First-principles data

* NaAc4AuO8 (Cmmm): r2SCAN atomic volume 16.6 Å³ per atom
* K4CaNp3O12 (Im-3m, cubic): r2SCAN atomic volume 15.5 Å³ per atom
* Na2AsBr5 (C2, monoclinic): r2SCAN+rVV10 atomic volume 30.2 Å³ per atom
* Ca3Mg7Ag4 (C2/m, monoclinic): r2SCAN atomic volume 23.8 Å³ per atom
* As2O3 (C2, monoclinic): r2SCAN+rVV10 atomic volume 16.5 Å³ per atom [observed: As2O3 (P21/c): volume = 16.56 Å³/atom (diffraction)]
* NaHgBrF2 (P21/m): r2SCAN+rVV10 atomic volume 19.3 Å³ per atom
* RbIn4I5 (I4/m, tetragonal): r2SCAN+rVV10 atomic volume 42.4 Å³ per atom
* Nb2WSi6 (C222, orthorhombic): r2SCAN atomic volume 14.1 Å³ per atom
* Li6MnS4 (P42/nmc): r2SCAN atomic volume 16.9 Å³ per atom
* ScTc2O8Cl (P-3m1, trigonal): r2SCAN atomic volume 16.0 Å³ per atom
* Pd2Au3Sn2 (C2/m, monoclinic): r2SCAN atomic volume 18.3 Å³ per atom
* NaGd2CuS4 (Cmcm, orthorhombic): r2SCAN atomic volume 22.2 Å³ per atom
* La4CeN5 (I4, tetragonal): r2SCAN atomic volume 18.0 Å³ per atom
* Pd12CuAu6 (R-3, rhombohedral): r2SCAN atomic volume 15.6 Å³ per atom
* RbAg2CeCl8 (P-1, triclinic): r2SCAN+rVV10 atomic volume 27.9 Å³ per atom
* C14H10Cl4FeO2S7 (P-1, triclinic): r2SCAN+rVV10 atomic volume 14.0 Å³ per atom [observed: volume = 14.71 Å³/atom (296 K, diffraction)]